First-principles data

beta-V2O5 (P21/m, monoclinic) / rev-vdW-DF2 / cell volume per atom 11.5 Å³ per atom; vs observed: V2O5 (Pmmn): volume 12.65 Å³/atom (diffraction)
SiC (P42/mnm, tetragonal) / PET-OMat-S (machine-learned potential) / cell volume per atom 10.9 Å³ per atom; vs observed: SiC (R3m): volume 10.33 Å³/atom (diffraction)
Fe2Co3Pt2 (C2/m, monoclinic) / r2SCAN meta-GGA (remark: doubtful: it relaxed to a cell whose proportions differ from the given one's by over 8%) / cell volume per atom 12.8 Å³ per atom
ZnTe (Pmmn) / PET-OMAD-S (machine-learned potential) / cell volume per atom 30.7 Å³ per atom; vs observed: ZnTe (F-43m): volume 28.08 Å³/atom (diffraction)
SrS3 (P-421m, tetragonal) / DFT (PBEsol) / cell volume per atom 21.3 Å³ per atom
Mo10CuRhAl4 (I-42m, tetragonal) / PET-OMAD-S (machine-learned potential) / cell volume per atom 14.7 Å³ per atom
NbGe2 (P6422, hexagonal) / PET-MAD-S 1.6 (machine-learned potential) / cell volume per atom 16.1 Å³ per atom
Na3Pb2Cl8 (P-1) / r2SCAN meta-GGA / cell volume per atom 28.4 Å³ per atom
ZrTiV3Ir (R3m, rhombohedral) / BEEF-vdW / cell volume per atom 15.9 Å³ per atom
ordered Hf0.25Zr0.75S2 (R-3m, rhombohedral) / rev-vdW-DF2 / cell volume per atom 22.9 Å³ per atom
CoTeS (P3m1, trigonal) / rVV10 / cell volume per atom 19.6 Å³ per atom
Sc4ZrPd5 (P4/mmm, tetragonal) / r2SCAN meta-GGA / cell volume per atom 18.0 Å³ per atom